Q: What does HISS give for the (100) surface of Cd4MnS4Se (space group I-4) (18.3 Å film)?
A: The EA is 4.53 eV.

Q: What does r2SCAN+D3(BJ) give for a sheet of ZrSe2 (space group R-3m) (4 layers)?
A: The EA is 5.31 eV.
Experimentally, ZrSe2 (P-3m1) has an electron affinity of 5.02 eV ((001) face, photoemission threshold minus known band gap).

Q: What does HSE06 give for Cl replacing S (ClS) (next to 1 Cr and 2 In) in a sheet of InCrS₃ (substituted fraction x = 1/12)?
A: The EA is 4.59 eV.

Q: What does SCAN+rVV10 give for the (100) surface of Ca2AsH (space group P4/nmm) (8.7 Å film)?
A: The EA is 1.51 eV.